Computed values

Q: What does revTPSS give for KTaO3 (Pm-3m)?
A: The calculated lowest direct band-gap energy E_dir is 2.778 eV.
When KTaO3 (Pm-3m) is measured, the smallest direct gap is 4.35 eV (single crystal, spectroscopic ellipsometry).

Q: What does GGA-PBEsol give for TiIrRhIn (I-4m2) (-1% biaxial strain in the (001) plane)?
A: The DOS near EF (about ±0.2 eV) is 0.314 states/eV per atom, the avg. Fermi velocity vF is 6.390 10⁵ m/s, the energy difference ΔE with respect to the unstrained lattice is 2.664 meV per atom and the average in-plane stress (tensile positive) is -2.630 GPa.

Q: What does PET-OMat-S (machine-learned potential) give for Ba2SrMgZn2Se6 (C2/m)?
A: The formation enthalpy is -1.45 eV/atom.

Q: What does HSE06+D3 give for NaAlP2Se6 (C2)?
A: The average volume per atom is 24.6 Å³/atom.

Task: estimate the GGA-PBEsol result for Ti3Mo2Si2C7 (R3m).
Answer: formation enthalpy 0.07 eV/atom

Task: estimate the HSE result for NbVMo (P3m1).
Answer: second-order elastic constant C13 171.1 GPa, second-order elastic constant C33 256.2 GPa, second-order elastic constant C44 81.14 GPa, Poisson's ratio νH in the Hill approximation 0.354, polycrystalline longitudinal sound velocity 5.958 km s⁻¹ and transverse sound velocity vt of the polycrystalline aggregate 2.830 km s⁻¹
When NbVMo (alloy, Im-3m) is measured, the Poisson's ratio is 0.375 (Hill average of constants from in-situ neutron diffraction).

Q: What does rVV10 give for TiZrSe3Te (P3m1)?
A: The lowest q = 0 optical phonon frequency ν_opt (minus sign if imaginary) is 26.62 cm^-1.

Q: What does GGA-PBEsol give for Sn7SSe5Te (R3m)?
A: The G_VRH is 31.10 GPa, the aggregate Young's modulus Y (VRH) is 78.44 GPa, the second-order elastic constant C11 is 95.41 GPa, the second-order elastic constant C12 is 28.18 GPa, the second-order elastic constant C13 is 42.27 GPa and the second-order elastic constant C33 is 76.58 GPa.